| Formula | Space group | System | experiment | Method | Remark | Result |
|---|---|---|---|---|---|---|
| SnGeO4 | Cmmm, no. 65 | - | - | TPSS | - | ΔHf -1.71 eV per atom |
| TaSbO5 | Pm, no. 6 | -4.5% biaxial strain in the (001) plane | - | PBEsol | - | lowest optical phonon frequency at Γ (imaginary shown as negative) 83.87 cm⁻¹; average high-frequency dielectric constant 4.680; orientationally averaged refractive index in the long-wavelength limit 2.163 |
| WMoO6 | P21/m, no. 11 | +3% uniaxial strain along [001] | - | MACE-MPA-0 (machine-learned potential) | - | total energy per atom referenced to zero strain 5.511 meV atom⁻¹; uniaxial tensile stress (negative in compression) 4.019 GPa |
| HfZrTi2S8 | Pmm2, no. 25 | - | - | r2SCAN | doubtful: it includes the strain energy of another functional's geometry | ΔHf -1.51 eV per atom |
| Cd2TiSnO6 | R3, no. 146 | +1.6% biaxial strain in the (0001) plane, other dimensions held | - | r2SCAN | - | average nearest-neighbor distance 2.049 Å; shortest center-to-vertex distance in the O coordination polyhedron 1.933 Å; longest O–X distance (X = first-shell neighbor) 2.426 Å |
| Cs4GaNbCl12 | R-3m, no. 166 | - | - | PBE | - | calculated minimum direct band gap 0.731 eV |
| MoCoAl2 | P4/mmm, no. 123 | - | - | LDA | - | electronic DOS in a window of about ±0.2 eV centered on the Fermi energy 0.599 states/eV per atom; average Fermi velocity 3.990 10⁵ m/s |
| lead metastannate (PbSnO3) | P4mm, no. 99 | on the lattice of PbTiO3 | unstrained PbSnO3 (phase not stated): static permittivity = 12 (ceramic, 293 K, at 1 MHz) | PBEsol | - | static dielectric constant κ 111.6 |
| NaBe2BO3F2 | R32, no. 155 | at 5 GPa | NaBe2BO3F2 (C2) at ambient pressure: volume = 10.66 Å³/atom (diffraction) | PET-OMat-S (machine-learned potential) | - | cell volume per atom 9.1 Å³ per atom |
| ZrWGe2 | P-6m2, no. 187 | - | - | LDA | - | calculated energy gap 0.00 eV |
| PdCo2 | I4/mcm | - | - | PBEsol | - | ΔHf 0.48 eV per atom |
| ZrPtS4 | P2/m, no. 10 | - | - | PET-OMAD-S+D3(BJ) (machine-learned potential) | - | bulk modulus 53 GPa |